When strontium manganese molybdenum oxide (Sr₂MnMoO₆) (I4/m) is calculated with AM05+SOC (remark: doubtful), the electronic density of states near the Fermi level (within about 0.2 eV) is 0.317 states/eV per atom, the highest spin moment of any atom is 2.389 μB and the largest orbital moment magnitude on any atom is 0.037 μB. Experimentally, Sr2MnMoO6 (P21/c) has an ordered moment of 4.17 μB (for Mn, 1.8 K, neutron powder diffraction). When the Ti-Ta compound TiTa₃ (Fm3̄m) is calculated with AM05, the electronic density of states near the Fermi level (within about 0.2 eV) is 1.694 states/eV per atom and the average electron speed at the Fermi level is 4.291 10⁵ m/s. We ran HSEsol on the Cd-Ta-Ni compound CdTaNi₂ (P4/mmm) and found that its electronic density of states near the Fermi level (within about 0.2 eV) is 0.262 states/eV per atom and its average electron speed at the Fermi level is 6.882 10⁵ m/s. When D03-ordered Fe₃Al is calculated with HISS (remark: doubtful: the cells may be in different spin or electronic states, so their differences needn't come from the stated change), the electronic density of states near the Fermi level (within about 0.2 eV) is 0.383 states/eV per atom, the DOS spin polarization near E_F is -45.68 % and the highest spin moment of any atom is 3.253 μB. As measured, it has an ordered moment of 1.46 μB (D03, for Fe, 298 K, A site, neutron diffraction). When NbCuCo (P63/mmc) is calculated with LDA, the electronic density of states near the Fermi level (within about 0.2 eV) is 0.699 states/eV per atom. We ran TASK on magnesium germanide (Mg₂Ge) (P6̄2m) and found that its electronic density of states near the Fermi level (within about 0.2 eV) is 0.089 states/eV per atom. When strontium calcium phosphide (SrCaP₄) (C2) is calculated with HSE06, the electronic density of states near the Fermi level (within about 0.2 eV) is 0.176 states/eV per atom. When Y2IrPd3 (R-3m) is calculated with r²SCAN, the electronic density of states near the Fermi level (within about 0.2 eV) is 0.724 states/eV per atom. We ran optB86b-vdW on the Cu-Au compound CuAu₅ (P2/m) and found that its electronic density of states near the Fermi level (within about 0.2 eV) is 0.277 states/eV per atom. We ran HSE06 on PtTiGeSi (P4mm) and found that its electronic density of states near the Fermi level (within about 0.2 eV) is 0.540 states/eV per atom, its average electron speed at the Fermi level is 5.068 10⁵ m/s, its modulus of rigidity (Hill average) is 55.70 GPa, its modulus of elasticity (Hill average) is 149.3 GPa, its single-crystal elastic constant C11 is 173.3 GPa and its single-crystal elastic constant C12 is 139.3 GPa. We ran AM05 on ZrPdGe (P63mc) and found that its electronic density of states near the Fermi level (within about 0.2 eV) is 0.292 states/eV per atom and its ΔE (vs. Pnma phase) is 99.84 meV atom⁻¹. When chromium phosphide (CrP) (I4₁md) (at the lattice parameters of VP) is calculated with r²SCAN (remark: doubtful), the electronic density of states near the Fermi level (within about 0.2 eV) is 0.711 states/eV per atom and the DOS spin polarization near E_F is 17.86 %. When manganese cobalt indium nitride (Mn₂CoInN) (P4/mmm) (under biaxial strain of +1% in the (001) plane) is calculated with PBEsol, the electronic density of states near the Fermi level (within about 0.2 eV) is 0.965 states/eV per atom, the DOS spin polarization near E_F is -15.46 %, the highest spin moment of any atom is 1.625 μB, the strain energy E_s is 2.933 meV atom⁻¹ and the average in-plane stress (tensile positive) is 4.080 GPa. When the Ta-Co compound TaCo (P4/mmm) (at the lattice parameters of TaPd) is calculated with LDA, the electronic density of states near the Fermi level (within about 0.2 eV) is 1.285 states/eV per atom, the average electron speed at the Fermi level is 3.903 10⁵ m/s and the highest spin moment of any atom is 0.000 μB. When lanthanum nickel antimonide (LaNi₂Sb₂) (I4/mmm) is calculated with HSE06, the electronic density of states near the Fermi level (within about 0.2 eV) is 0.292 states/eV per atom. When MnP-type NiSi (Pnma) is calculated with LDA, the electronic density of states near the Fermi level (within about 0.2 eV) is 0.278 states/eV per atom. When the W-Ru-Ag-Al compound W₃Ru₃AgAl (Pmm2) is calculated with HSE06, the electronic density of states near the Fermi level (within about 0.2 eV) is 0.611 states/eV per atom. We ran PBEsol on Pt5Zn3 (Cmmm) (+1% uniaxial strain along [001]) and found that its electronic density of states near the Fermi level (within about 0.2 eV) is 0.534 states/eV per atom, its strain energy E_s is 0.523 meV atom⁻¹ and its uniaxial stress (tension positive) is 1.404 GPa. When the Ta-Cr compound Ta₈Cr (I4/mmm) is calculated with r²SCAN, the electronic density of states near the Fermi level (within about 0.2 eV) is 1.222 states/eV per atom. When the W-Ru compound W₃Ru₂ (R3̄m) is calculated with LDA, the electronic density of states near the Fermi level (within about 0.2 eV) is 0.721 states/eV per atom. We ran r²SCAN on platinum palladium silicide (Pt₂Pd₃Si₄) (P3m1) and found that its electronic density of states near the Fermi level (within about 0.2 eV) is 0.389 states/eV per atom. When InAl₃N₃P (Cm) is calculated with AM05, the electronic density of states near the Fermi level (within about 0.2 eV) is 0.105 states/eV per atom. When CeSeF (P63/mmc) is calculated with TM, the electronic density of states near the Fermi level (within about 0.2 eV) is 1.316 states/eV per atom, the DOS spin polarization near E_F is 99.28 % and the highest spin moment of any atom is 0.962 μB. We ran LDA on Sn₄Si₂TeSe (P6̄m2) and found that its electronic density of states near the Fermi level (within about 0.2 eV) is 0.399 states/eV per atom.